First-principles data

We ran PBEsol on CuInW2O8 (C2/c) (-0.5% biaxial strain in the (001) plane) and found that its volume is 11.4 Å³/atom. In experiments on unstrained CuInW2O8 (C2/c), the volume is 11.68 Å³/atom (diffraction). We ran MACE-MPA-0 (machine-learned potential) on Sn4Pb9Si3 (P3m1) and found that its volume is 35.8 Å³/atom. We ran SevenNet-0 (machine-learned potential) on Y2AlN3 (P6_3mc) and found that its volume is 16.1 Å³/atom. When ordered Sn0.5Ge0.5 (P6_3mc) is calculated with GFN1-xTB (tight binding), the volume is 28.3 Å³/atom. When beta-HfNCl is calculated with r2SCAN+rVV10, the volume is 16.8 Å³/atom. When ordered Cd0.5Zn0.5S0.5Se0.5 (P3m1) is calculated with PBEsol, the volume is 23.5 Å³/atom. When PtTe2 (P-3m1) (at 4.5 GPa) is calculated with r2SCAN+rVV10, the volume is 23.4 Å³/atom. In experiments on PtTe2 (P-3m1) at ambient pressure, the volume is 24.43 Å³/atom (diffraction). When Sn2PbZrO6 (Fm-3m) is calculated with PBEsol, the volume is 14.5 Å³/atom. We ran PBEsol on CuAl2Se4 (Fd-3m) and found that its volume is 20.2 Å³/atom. We ran PET-OMat-S (machine-learned potential) on Cu and found that its volume is 11.8 Å³/atom. Experiment gives it a volume of 11.81 Å³/atom (diffraction). When ordered Sn0.5Si0.5O2 (Cmmm) (-0.5% uniaxial strain along [001]) is calculated with PET-OMat-S (machine-learned potential), the volume is 10.2 Å³/atom. When ordered ZnSn0.5Ge0.5N2 (Pc) (at 5 GPa) is calculated with PBE, the volume is 12.4 Å³/atom. When Ge2As2S2Te3 (Cm) is calculated with PBE, the volume is 27.9 Å³/atom. When antifluorite Rb2Se (Fm-3m) (+1.6% biaxial strain in the (110) plane) is calculated with PBE+D3(BJ), the volume is 43.6 Å³/atom. As measured, unstrained Rb2Se (Fm-3m) has a volume of 42.97 Å³/atom (diffraction). We ran r2SCAN on cubic NaTaO3 (Pm-3m) and found that its volume is 12.3 Å³/atom. In experiments on it, the volume is 12.15 Å³/atom (diffraction). When WTiSe2Te2 (P-6m2) is calculated with r2SCAN+D3(BJ), the volume is 23.6 Å³/atom.